vdW-DF-cx predicts that ScNaH$_2$F$_2$ [R3m] has a calculated band gap of 3.3 eV.
GGA-PBE predicts that K$_2$Li$_2$GeSe$_4$ [Fddd] has a mean electron effective mass of 0.25 m_e.
PET-OMat-S+D3(BJ) (machine-learned potential) gives ordered Sn$_{0.25}$Ge$_{0.75}$O$_2$ [C2/m] (-1% uniaxial deformation along [001]) a volume of 10 Å³/atom.
PBE+D3(BJ) gives GeSSe [P$\bar{3}$m1] a density of states within about 0.2 eV of the Fermi level of 0.200 states/eV per atom, a shear modulus (Hill average) of 20.70 GPa, a Young's modulus (Hill average) of 52.77 GPa, an elastic constant C11 of 122.3 GPa, an elastic constant C12 of 48.55 GPa and an elastic constant C13 of 15.00 GPa.
GGA-PBEsol predicts that Li$_2$AlPTe [P4/mmm] (cell parameters taken from Li$_2$GaPTe) has a density of states within about 0.2 eV of the Fermi level of 0.194 states/eV per atom.
GGA-PBEsol gives a two-dimensional crystal of WTe$_2$ a lattice constant a of 3.428 Å, a lattice constant b of 6.240 Å, a mean distance to the nearest neighbour of 2.728 Å, a height between the outermost atoms of 4.157 Å, a shortest distance from W to its first shell of neighbours of 2.691 Å and a longest distance from W to its first shell of neighbours of 2.821 Å.
When HgS (P3221) is measured, the bulk modulus is 19.4 GPa (cinnabar, powder, compressibility data). GGA-PBEsol gives cinnabar (HgS) [P3221] a bulk modulus of 23 GPa.
RPBE predicts that TiMo$_6$Al [Pm$\bar{3}$] (uniaxially strained by +3% along [111], zero transverse strain) has a density of states within about 0.2 eV of the Fermi level of 0.774 states/eV per atom, an energy relative to the unstrained cell of 12.81 meV/atom and a uniaxial stress, positive in tension of 8.186 GPa.
GGA-PBEsol predicts that PtPd2 [P-3m1] (on the lattice of PtNi2) has a mean distance to the nearest neighbour of 2.539 Å and a mean distance from the Pd site to its 12 nearest neighbours of 2.587 Å.
SCAN predicts that ZrWN$_2$ [R$\bar{3}$m] has a density of states within about 0.2 eV of the Fermi level of 0.440 states/eV per atom and a mean Fermi velocity of 6.246 10⁵ m/s.
r2SCAN+rVV10 gives Pt$_3$PdGe$_2$Si$_2$ [Pm] ((010)-plane biaxial strain: -0.75%) a density of states within about 0.2 eV of the Fermi level of 0.242 states/eV per atom.
RPBE predicts that LiReO4 [Fd-3m] (remark: doubtful) has a mean electron effective mass of 4.14 m_e.
B3LYP predicts that ordered Zr$_{0.25}$Hf$_{0.75}$O$_2$ [Cmmm] has a calculated smallest direct gap of 5.671 eV.
r2SCAN+rVV10 predicts that Ca$_2$CdZn$_2$O$_5$ [R3m] has a calculated band gap of 1.3 eV.
GFN1-xTB (tight binding) predicts that NbSi$_3$C$_2$Ge$_2$ [P3m1] has a density of states within about 0.2 eV of the Fermi level of 0.964 states/eV per atom, a shear modulus (Hill average) of 30.43 GPa, a Young's modulus (Hill average) of 82.62 GPa, an elastic constant C11 of 129.6 GPa, an elastic constant C12 of 55.68 GPa and an elastic constant C13 of 85.84 GPa.
GGA-PBEsol predicts that Cd2SnSiO6 [R3] (-1.2% biaxial strain in the (10-10) plane) has a volume of 12 Å³/atom.